First-principles data

compound & space group & case & functional & result & lab value \\
\hline
AgBiW$_{2}$O$_{8}$ & I-4 & - & HSE & calculated min. direct gap 4.000 eV & - \\
Zr$_{2}$TaAuN & P4/mmm & - & GGA-PBEsol & DOS within ~0.2 eV of E$_{F}$ 0.553 states/eV per atom; arithmetic mean of the Voigt and Reuss shear moduli 80.70 GPa; Hill Young's modulus E$_{H}$ 212.7 GPa; second-order elastic constant C$_{11}$ 327.0 GPa; second-order elastic constant C$_{12}$ 95.37 GPa; second-order elastic constant C$_{13}$ 121.0 GPa & - \\
Y3AuAl3Ge2 & P-62m & - & GGA-PBEsol & heat of formation -0.79 eV atom⁻¹ & - \\
TaNO & I4$_{1}$md & +0.75% biaxial strain in the (001) plane & GGA-PBEsol & cell volume per atom 13.1 Å^3/atom & unstrained TaNO (P21/c): volume 10.76 Å³/atom (diffraction) \\